tetragonal scandium tantalate (No. 115) by rev-vdW-DF2 -> enthalpy of formation -3.28 eV atom⁻¹
BaPt5 (P6/mmm), -1.5% biaxial strain in the (0001) plane by MACE-MPA-0 (machine-learned potential) -> atomic volume 19.6 Å³ per atom
alpha-nickel(II) sulfide (No. 194), under biaxial strain of -1.2% in the (0001) plane by LDA -> lowest optical-branch frequency at the BZ center (negative for an imaginary mode) 115.7 cm⁻¹
WSO₆, free-standing 2D crystal by HSEsol -> computed energy gap 0.00 eV
B1 zirconium carbide by PBE -> atomic volume 13.0 Å³ per atom [measured: volume = 12.98 Å³/atom (298 K, diffraction)]
orthorhombic silica (No. 46), under biaxial strain of +0.75% in the (100) plane by MACE-MPA-0 (machine-learned potential) -> elastic strain energy 0.184 meV per atom, half-trace of the in-plane stress tensor (compression negative) 0.212 GPa
B20 CoSi (P213) by PBEsol -> enthalpy of formation -0.74 eV atom⁻¹ [measured: formation enthalpy = -94.59 kJ/mol (298 K, Knudsen effusion mass spectrometry)]
2H-silver nickelate (No. 194) by PBEsol -> density of states at the Fermi energy 0.589 states/eV per atom, electron spin polarization in an energy window around EF 61.64 %, largest atomic spin magnetic moment 0.584 Bohr magnetons [measured: AgNiO2 (2H hexagonal, charge-ordered sqrt3 x sqrt3 cell, P6322): ordered moment = 1.522 μB (for Ni, 4 K, neutron powder diffraction)]
tetragonal TiCuLi₂NaSe₄ (No. 111), P = 2 GPa by PBE -> lattice parameter a 6.140 angstrom, cell length c 5.646 angstrom, ρ_calc 3.622 g/cm^3, avg. NN distance rNN 2.477 angstrom, minimum first-shell distance around Li 2.566 angstrom, maximum first-shell bond length around lithium 2.566 angstrom
orthorhombic NbTaTl₂S₅O (No. 47), P = 1 GPa by PBEsol -> lattice parameter a 4.416 angstrom, lattice parameter b 4.822 angstrom, cell length c 9.662 angstrom, ρ_calc 6.933 g/cm^3, avg. NN distance rNN 2.472 angstrom, minimum first-shell distance around O 2.208 angstrom
orthorhombic Zn₆MgO₇ (No. 44) by PBE -> maximum first-shell bond length around magnesium 1.988 angstrom
Ga4Sb3Bi (P-4m2) by PBE -> ρ_calc 5.747 g/cm^3, avg. NN distance rNN 2.708 angstrom, lattice parameter a 4.441 angstrom, cell length c 12.50 angstrom, mean bond length between the Sb site and its 4 nearest neighbours 2.701 angstrom
BaCaTi2O6 (P4mm) by LDA (remark: doubtful: it includes the strain energy of another functional's geometry) -> enthalpy of formation -3.43 eV atom⁻¹
tetragonal ordered Ca₀.₅Sr₀.₅ZrO₃ (No. 123) by r2SCAN -> computed energy gap 3.91 eV
cubic NiFe₂Si (No. 216), P = 20 GPa by PBE -> D(E) averaged from about 0.2 eV below to about 0.2 eV above EF 0.982 states/eV per atom, average Fermi velocity 2.787 10⁵ m/s, electron spin polarization in an energy window around EF -49.96 %, largest atomic spin magnetic moment 2.403 Bohr magnetons
orthorhombic ordered Cd₀.₇₅Mg₀.₂₅S₀.₅Se₀.₅ (No. 35) by LDA (VWN) -> computed energy gap 1.04 eV